## As3Sc4Se (space group Pm-3m, #221)
r2SCAN results
average DOS within approximately ±0.2 eV of the Fermi level: 0.221 states/eV per atom
VRH shear modulus G: 62.57 GPa
Hill-averaged Young's modulus: 153.2 GPa
elastic constant C11: 207.6 GPa
elastic constant C12: 35.37 GPa
elastic constant C44: 50.41 GPa

## CoPtSi4 (space group P4/mmm, #123), P = 6 GPa
r2SCAN results
average DOS within approximately ±0.2 eV of the Fermi level: 0.207 states/eV per atom
Drude ħω_p (rms average over x, y and z): 5.157 eV
unscreened plasma energy in the basal plane: 5.350 eV
intraband plasma energy for polarisation parallel to the c axis: 4.747 eV
⟨ρλ⟩ (orientational average): 16.39 10⁻¹⁶ Ω m²
in-plane ρ0 × λ (⊥ c): 15.86 10⁻¹⁶ Ω m²

## BaLaPt2Zn2 (space group P-3m1, #164)
HSE06 results
remark: doubtful
average DOS within approximately ±0.2 eV of the Fermi level: 0.587 states/eV per atom

## In7Zn2 (space group P-31m, #162)
PBEsol results
remark: doubtful
average DOS within approximately ±0.2 eV of the Fermi level: 0.346 states/eV per atom

## Hg4S4SnTe (space group R3m, #160)
AM05 results
average DOS within approximately ±0.2 eV of the Fermi level: 0.224 states/eV per atom

## CrB (space group Cmcm), +1.5% shear strain between [001] and [010]
HSE06 results
average DOS within approximately ±0.2 eV of the Fermi level: 0.411 states/eV per atom
average electron speed at the Fermi level: 4.959 10⁵ m/s
E_strained − E_unstrained: 1.432 meV atom⁻¹
σ_shear: 3.768 GPa

## CuGaIrPd (space group F-43m, #216), +2% (001) biaxial strain, out-of-plane dimension fixed
HSE06 results
average DOS within approximately ±0.2 eV of the Fermi level: 0.257 states/eV per atom
average electron speed at the Fermi level: 7.530 10⁵ m/s
E_strained − E_unstrained: 14.07 meV atom⁻¹
mean in-plane stress σ∥ (positive = tensile): 7.962 GPa

## AgAu2Mg2Y2Zn (space group P-4m2, #115), using the Mg2Sc2Au2AgZn cell parameters
r²SCAN+SOC results
average DOS within approximately ±0.2 eV of the Fermi level: 0.485 states/eV per atom

## CoFeRhSi (space group F-43m, #216), uniaxially strained by +2% along [001], zero transverse strain
LDA results
average DOS within approximately ±0.2 eV of the Fermi level: 1.494 states/eV per atom
average electron speed at the Fermi level: 1.893 10⁵ m/s
spin polarization around the Fermi energy: -68.43 %
maximum site-projected spin moment: 2.763 Bohr magnetons

## Ag2Al2CuPt (space group C2, #5), using the Ir2PtCuAl2 cell parameters
HSE03+SOC results
average DOS within approximately ±0.2 eV of the Fermi level: 0.202 states/eV per atom

## AuCa2Co3 (space group R-3m, #166), +2% (10-10) biaxial strain, out-of-plane dimension fixed
r²SCAN+rVV10 results
average DOS within approximately ±0.2 eV of the Fermi level: 0.579 states/eV per atom
spin polarization around the Fermi energy: -55.56 %
maximum site-projected spin moment: 1.732 Bohr magnetons

## Mg2LaZn4 (space group I4/mmm)
PBEsol results
average DOS within approximately ±0.2 eV of the Fermi level: 0.442 states/eV per atom
elastic constant C11: 124.0 GPa
elastic constant C12: 40.98 GPa
elastic constant C13: 35.83 GPa
elastic constant C33: 85.44 GPa
elastic constant C44: -10.43 GPa

## Ru2WZn (space group Fm-3m, #225), P = 10 GPa
r²SCAN-L results
average DOS within approximately ±0.2 eV of the Fermi level: 0.134 states/eV per atom

## Mo2Rh (space group Fd-3m, #227)
HSE06 results
average DOS within approximately ±0.2 eV of the Fermi level: 0.448 states/eV per atom

## Ca2Co3FeP2Si2 (space group C2, #5), under biaxial strain of -2.4% in the (001) plane
PBEsol results
average DOS within approximately ±0.2 eV of the Fermi level: 0.496 states/eV per atom
E_strained − E_unstrained: 15.52 meV atom⁻¹
mean in-plane stress σ∥ (positive = tensile): -7.793 GPa

## Hf2NZn (space group P63/mmc, #194)
HSE06 results
average DOS within approximately ±0.2 eV of the Fermi level: 0.278 states/eV per atom

## C2CdPTi4 (space group P-6m2, #187), using the Ti4InC2P cell parameters
HSE06 results
average DOS within approximately ±0.2 eV of the Fermi level: 0.425 states/eV per atom

## TiMo5RuAg (space group Pmm2)
LDA results
average DOS within approximately ±0.2 eV of the Fermi level: 0.968 states/eV per atom

## Pd2AgZn (space group Fm-3m), at 16 GPa
MS2 results
average DOS within approximately ±0.2 eV of the Fermi level: 0.162 states/eV per atom
average electron speed at the Fermi level: 10.66 10⁵ m/s

## NTaZr3 (space group Pm-3m, #221)
SG4 results
average DOS within approximately ±0.2 eV of the Fermi level: 0.611 states/eV per atom

## La2MnO4 (space group I4/mmm, #139)
LDA results
remark: not the ground state
average DOS within approximately ±0.2 eV of the Fermi level: 0.427 states/eV per atom
spin polarization around the Fermi energy: -75.97 %
maximum site-projected spin moment: 3.283 Bohr magnetons

## Nb6TaZn (space group I4/mmm, #139)
SG4 results
average DOS within approximately ±0.2 eV of the Fermi level: 1.202 states/eV per atom

## Al3Mo4 (space group I4/mmm, #139)
r2SCAN results
average DOS within approximately ±0.2 eV of the Fermi level: 0.573 states/eV per atom

## Pt7Ga (space group Fm-3m)
HSEsol results
remark: doubtful
average DOS within approximately ±0.2 eV of the Fermi level: 0.927 states/eV per atom

## Cu2SnY (space group Fm-3m, #225)
PBEsol results
average DOS within approximately ±0.2 eV of the Fermi level: 0.275 states/eV per atom
VRH shear modulus G: 38.97 GPa
Hill-averaged Young's modulus: 103.4 GPa
elastic constant C11: 140.9 GPa
elastic constant C12: 78.92 GPa
elastic constant C44: 45.44 GPa

## CGe2LaMo2 (space group P4/mmm, #123)
HSE06 results
average DOS within approximately ±0.2 eV of the Fermi level: 0.340 states/eV per atom
VRH shear modulus G: 105.7 GPa
Hill-averaged Young's modulus: 263.3 GPa
elastic constant C11: 387.5 GPa
elastic constant C12: 91.25 GPa
elastic constant C13: 83.47 GPa

## SrMgCd5 (space group I-4m2)
HSE06 results
average DOS within approximately ±0.2 eV of the Fermi level: 0.249 states/eV per atom

## Ga2NiPd (space group P4/mmm, #123)
PBEsol results
average DOS within approximately ±0.2 eV of the Fermi level: 0.439 states/eV per atom
average electron speed at the Fermi level: 6.677 10⁵ m/s
VRH shear modulus G: 39.59 GPa
Hill-averaged Young's modulus: 110.0 GPa
elastic constant C11: 192.3 GPa
elastic constant C12: 149.0 GPa

## Cu3AsSe4 (space group I-42m)
PBEsol+SOC results
average DOS within approximately ±0.2 eV of the Fermi level: 0.305 states/eV per atom

## Sc2SiTe (space group R3m, #160)
r2SCAN results
average DOS within approximately ±0.2 eV of the Fermi level: 0.211 states/eV per atom
average electron speed at the Fermi level: 4.140 10⁵ m/s
Drude ħω_p (rms average over x, y and z): 2.066 eV
unscreened plasma energy in the basal plane: 1.831 eV
intraband plasma energy for polarisation parallel to the c axis: 2.468 eV
⟨ρλ⟩ (orientational average): 57.64 10⁻¹⁶ Ω m²

## niobium, uniaxial [001] strain of -1.5%
vdW-DF2 results
average DOS within approximately ±0.2 eV of the Fermi level: 1.710 states/eV per atom
average electron speed at the Fermi level: 5.019 10⁵ m/s
Drude ħω_p (rms average over x, y and z): 8.607 eV
unscreened plasma energy in the basal plane: 8.564 eV
intraband plasma energy for polarisation parallel to the c axis: 8.694 eV
⟨ρλ⟩ (orientational average): 4.122 10⁻¹⁶ Ω m²
experiment: unstrained Nb (Im-3m): plasma energy = 7.91 eV (from infrared Drude fit, optical), plasma energy = 7.21 eV (from infrared Drude fit, optical), product of resistivity and mean free path = 3.7 10⁻¹⁶ Ω m² (the empirical constant of Goodman and Kuhn)

## Ag2Pd3Zn (space group P4/mmm, #123)
optB86b-vdW results
average DOS within approximately ±0.2 eV of the Fermi level: 0.323 states/eV per atom